Sc2Ni2Si (space group Immm), -2.25% biaxial strain in the (001) plane by PBEsol+DMFT → theoretical band gap 0.00 eV
hexagonal zinc selenide, +3% [11̄00] uniaxial strain, lateral dimensions fixed by HSE06 → theoretical band gap 2.31 eV; vs experiment: unstrained ZnSe (wurtzite, P63mc): band gap = 2.8 eV (0 K, direct)
PdSi2 (space group Fm-3m), on the lattice of PdAl2 by r2SCAN → theoretical band gap 0.00 eV
PtS (space group P42/mmc) by revPBE0 → theoretical band gap 2.39 eV; vs experiment: band gap = 1.4 eV (powder, diffuse reflectance)
Sc₂TeS (space group #194), lattice parameters set to Y₂TeS values by LAK → theoretical band gap 0.00 eV
PtTeF2 (space group P21/m) by GW (G0W0 from PBE) → theoretical band gap 1.63 eV
lead tin sulfide Pb₅SnS₆ (space group #164) by HSE06 → theoretical band gap 0.62 eV
IO2F (space group Cc), +2% biaxial strain in the (010) plane by HSE06+D3(BJ) (remark: doubtful: it relaxed to a cell whose proportions differ from the given one's by over 8%) → theoretical band gap 4.41 eV